First-principles data

Within r2SCAN+D3(BJ), SnZnCu2O4 (P4mm, tetragonal) (at 3 GPa) is found to have a volume of 12.9 Å³/atom. Within AM05, trigonal Se (P3221, trigonal) is found to have a shear modulus (Hill average) of 14.83 GPa, a Young's modulus (Hill average) of 35.55 GPa, an elastic constant C11 of 24.79 GPa, an elastic constant C12 of 5.63 GPa and an elastic constant C13 of 18.64 GPa. Experiment gives Se (P3221) a shear modulus of 9 GPa, a Young's modulus of 23.4 GPa (hexagonal, isotropic average of single-crystal elastic constants, ultrasonics), a C11 of 18.6 GPa (trigonal, single crystal, 298 K), a C12 of 6.6 GPa (at room temperature, on a single crystal) and a C13 of 26.2 GPa (hexagonal, single crystal, 300 K). rock-salt TiC (Fm-3m, cubic) was studied in r2SCAN, where its volume equals 10.2 Å³/atom. In the lab, TiC (Fm-3m) shows a volume of 10.13 Å³/atom (diffraction). NaAgO (P4/mmm) was studied in PBE, where its volume equals 16.3 Å³/atom. Experiment gives NaAgO (I-4m2) a volume of 17.37 Å³/atom (diffraction). Al3GaSb4 (P-43m) was studied in PBE+SOC, where its calculated smallest direct gap equals 0.396 eV. Within PBE, Ge3Si3N8 (Pm) (+1% biaxial strain in the (100) plane) is found to have a mean in-plane stress, positive in tension of 3.523 GPa. NbInPb2O6 (Pmm2, orthorhombic) was studied in rev-vdW-DF2, where its mean electron mass equals 0.45 m_e. Within PBE+D3, GeO2 (P42/nmc) is found to have an energy of formation of -1.42 eV/atom. Measurements on GeO2 (phase not stated) find a formation enthalpy of -551 kJ/mol (298 K). Within vdW-DF-C09, Mo3ZrTe8 (Pm, monoclinic) (under uniaxial strain of +2.4% in the [001] direction, other dimensions fixed) is found to have a density of states within about 0.4 eV of the Fermi level of 0.552 states/eV per atom. ScLuN2 (C2/m, monoclinic) was studied in PET-OMAD-S (machine-learned potential), where its volume equals 11.9 Å³/atom. Zn5Ca (P6/mmm, hexagonal) was studied in SevenNet-0 (machine-learned potential), where its energy of formation equals -0.24 eV/atom. Experimentally, it has a formation enthalpy of -138.1 kJ/mol (ξ). Zn3MgO4 (P3m1, trigonal) (under biaxial strain of +1% in the (11-20) plane) was studied in HSE06@PBE, where its calculated band gap equals 2.92 eV. Measurements on Mg0.25Zn0.75O (alloy, wurtzite, P63mc) find a band gap of 3.8 eV (film, 300 K, optical absorption). Within PBEsol, Sn2Pd2TiZr (P-4m2, tetragonal) (remark: without LO-TO splitting) is found to have a top optical phonon of 227 cm-1. Within PBE, VNbN2 (P-6m2, hexagonal) is found to have a volume of 9.8 Å³/atom. CuSrP (P63/mmc, hexagonal) was studied in PET-OMat-S (machine-learned potential), where its volume equals 21.0 Å³/atom. AlBN2 (C2/m, monoclinic) was studied in HSE06, where its calculated smallest direct gap equals 4.278 eV. Within PBEsol, AlYO3 (R-3c, rhombohedral) is found to have an energy relative to the R32 structure of -221.4 meV/atom. Within PET-OMat-S (machine-learned potential), NiCoGeSi (Pmm2, orthorhombic) (under biaxial strain of -2.4% in the (010) plane) (remark: doubtful: it relaxed to a cell whose proportions differ from the given one's by over 8%) is found to have a volume of 12.1 Å³/atom. TiWO5 (I4mm) was studied in PBEsol, where its energy of formation equals -2.43 eV/atom. FeAu2Ni (P4/mmm) was studied in EAM (force field) (remark: not the ground state), where its elastic constant C44 equals 64.73 GPa, its Poisson's ratio (Hill average) equals 0.376, its longitudinal speed of sound in a polycrystal equals 3.671 km/s, its transverse speed of sound in a polycrystal equals 1.638 km/s and its elastic Debye temperature equals 227.6 K. Within LDA, WNb3O8 (Cmmm, orthorhombic) (at 6 GPa) is found to have a density of states within about 0.4 eV of the Fermi level of 0.455 states/eV per atom. Within revPBE, HfTiSr2O6 (I4/m, tetragonal) (remark: doubtful) is found to have a mean electron mass of 0.83 m_e. HgCs2F4 (I4/mmm, tetragonal) (under biaxial strain of -3% in the (001) plane) was studied in LDA, where its lattice constant a equals 4.401 Å, its lattice constant c equals 14.42 Å, its density equals 6.451 g/cm³, its mean distance to the nearest neighbour equals 2.400 Å, its shortest distance from Cs to its first shell of neighbours equals 2.818 Å and its longest distance from Cs to its first shell of neighbours equals 3.117 Å. Experiment gives unstrained HgCs2F4 (I4/mmm) a = 4.625 Å (single crystal, single-crystal diffraction). RuNb3CN2 (I4mm, tetragonal) (at 2 GPa) was studied in LAK, where its density of states within about 0.2 eV of the Fermi level equals 0.516 states/eV per atom.